DFT results

Task: estimate the HSE06 hybrid DFT result for CuCd2As2O8 (P-1).
Answer: largest local spin magnetic moment μ_spin 0.766 Bohr magnetons

Task: estimate the r2SCAN meta-GGA result for MgMoN2 (P63/mmc) (+3% biaxial strain in the (0001) plane).
Answer: volume per atom 10 Å^3/atom
When unstrained MgMoN2 (P63/mmc) is measured, the volume is 9.68 Å³/atom (298 K, diffraction).

Task: estimate the GGA-PBEsol result for YPt2Al (P63/mmc).
Answer: volume per atom 18 Å^3/atom

Q: What does MACE-MPA-0 (machine-learned potential) give for Li2TiTeO6 (R3)?
A: The volume per atom is 11 Å^3/atom.

Task: estimate the GGA-PBEsol result for Ba2AuAs (R-3m) (remark: doubtful).
Answer: average high-frequency dielectric constant 13.20 and zero-frequency electronic refractive index (directional average) 3.634

Task: estimate the r2SCAN+rVV10 result for ScNbGe (P4/nmm).
Answer: volume per atom 19 Å^3/atom

Task: estimate the optB88-vdW result for Al2CTe (I-42d).
Answer: ΔHf -0.3 eV atom⁻¹

Q: What does HSE06 hybrid DFT give for ilmenite cadmium metastannate (R-3)?
A: The calculated lowest direct bandgap is 2.911 eV.
In the lab, it shows a band gap of 3.07 eV (ilmenite).

Task: estimate the GGA-PBEsol result for MgPtP (P-6m2).
Answer: density of states within about 0.2 eV of the Fermi energy 0.325 states/eV per atom, average electron speed at the Fermi level 8.753 10⁵ m/s, GH 28.32 GPa, modulus of elasticity (Hill average) 78.20 GPa, elastic modulus C11 242.9 GPa and elastic modulus C12 178.5 GPa

Task: estimate the GGA-PBEsol result for Zr8AlIn (P4/m).
Answer: isotropic aggregate VP 4.753 km/s, transverse sound velocity vt of the polycrystalline aggregate 2.417 km/s and Debye temperature ΘD from the average sound velocity 290.4 K

Task: estimate the r2SCAN+SOC result for Ca5Mg (P-6m2).
Answer: density of states within about 0.2 eV of the Fermi energy 1.133 states/eV per atom

Q: What does AM05 give for W2Pt (I4/mcm)?
A: The calculated band gap is 0.0 eV.